DFT results

Compound, Space group, Case, Method, Remark, Formation energy from the elements [eV per atom], experiment
Ta2NbC3, C2/m, -, PET-MAD-S 1.6 (machine-learned potential), -, -0.7, -
CsCdBr3, P6_3/mmc, -, TPSS, doubtful: it includes the strain energy of another functional's geometry, -1.4, "formation enthalpy = -743 kJ/mol (powder, 298.1 K, solution calorimetry)"
AgCuS, Cmcm, -, DFT (PBE), doubtful: it includes the strain energy of another functional's geometry, -0.1, -
ordered Si0.375Ge0.625, P-43m, -, DFT-LDA, -, 0.0, -
Li5Al4, P-3m1, -, DFT (PBE), -, -0.2, -
La3Sn, Pm-3m, -, DFT (PBE), -, -0.5, -
MnFeSSe, Pmm2, "freestanding sheet, number of layers: 1", rVV10, doubtful, -0.3, -
MgPb4SnS6, P2/m, -, DFT (PBEsol), doubtful: it includes the strain energy of another functional's geometry, -0.7, -
MgSnGeO5, Amm2, -, DFT (r2SCAN), -, -2.0, -
ordered Zn0.5Hg0.5In2S4, F-43m, -, PBE+D3(BJ), -, -0.8, -
FePdSn4, I422, -, DFT (r2SCAN), doubtful: it includes the strain energy of another functional's geometry, 0.0, -
Pt5PdSi3, C2, -, DFT (PBE), -, -0.7, -
Li2SnN2, P-3m1, -, PET-OMAD-S (machine-learned potential), -, -0.4, -
SrZrO2, R3m, -, DFT-LDA, -, -2.8, -
ordered Hf0.5Zr1.5CSi, Pm, -, DFT (r2SCAN), -, -0.5, -
ordered Sr0.5Ca0.5Si2, P2/c, -, PET-OMAD-S (machine-learned potential), -, -0.4, -
delta′-LiAl3, Pm-3m, -, MACE-MPA-0 (machine-learned potential), -, -0.1, -
epsilon-InSe, P-6m2, -, PBE+D3(BJ), -, -0.5, "InSe (rhombohedral, R3m): formation enthalpy = -118 kJ/mol (298 K)"
Ba2SrPt3Sb3, R32, -, PET-MAD-S 1.6 (machine-learned potential), -, -1.1, -
Ni8As6BiSb, Fmm2, -, SevenNet-l3i5 (machine-learned potential), -, -0.2, -
YSc2N3, P4/mmm, -, DFT (r2SCAN), -, -2.1, -
ordered Hf0.5Zr0.5S2, I-4m2, -, SCAN, doubtful: it includes the strain energy of another functional's geometry, -1.7, -
Li2MgZrO4, I-4m2, -, r²SCAN+D3(BJ)-ATM, -, -3.0, -
SnGeSi4O12, C222, -, DFT (PBE), -, -2.2, -